| Compound | Symmetry | System | Theory | Average volume per atom [Å3/atom] | lab value |
|---|---|---|---|---|---|
| rutile O2Sn | No. 136 | -0.8% isotropic strain within the (001) plane | PET-MAD-S 1.6 (machine-learned potential) | 12 | unstrained O2Sn (P42/mnm): volume = 11.92 Å³/atom (diffraction) |